Formula, Space group, Case, Functional, Mean atomic volume [Å^3/atom], observed
AlRhCu2, P4/mmm, -, PBE, 12.9, -
Zr₅CuPb₃, "P6₃/mcm, hexagonal", -, MACE-MPA-0 (machine-learned potential), 22.3, -
ordered Sn₀.₅Ge₀.₅O₂, "Cmmm, orthorhombic", +1.2% uniaxial strain along [010], PBEsol, 10.9, -
B20 NiSi, -, +2% uniaxial strain along [001], PET-OMat-S (machine-learned potential), 11.5, unstrained NiSi (Pnma): volume 12.10 Å³/atom (diffraction)
ordered Ge₀.₂Si₀.₈C, "I4̄, tetragonal", -, PBEsol, 10.6, -
YHf₂Zr, "Pmm2, orthorhombic", -, PBEsol, 23.6, -
PbSiP₂, "P3m1, trigonal", -1.6% biaxial strain in the (0001) plane, PBE+D3(BJ), 24.7, -
Ga3AlP4, Pmm2, -, PBEsol, 20.2, -
Ag5CuSn2, Pmm2, +1.2% uniaxial strain along [100], PBE, 18.7, -
AlB₂N₃, "Cm, monoclinic", +1% uniaxial strain along [001], PET-OMAD-S (machine-learned potential), 8.7, -
Al₃B₂P₂As₃, "R3m, rhombohedral", -, MACE-MPA-0 (machine-learned potential), 18.8, -
In₅GaAs₆, "Pm, monoclinic", -1.5% biaxial strain in the (010) plane, PET-OMAD-S (machine-learned potential), 26.8, -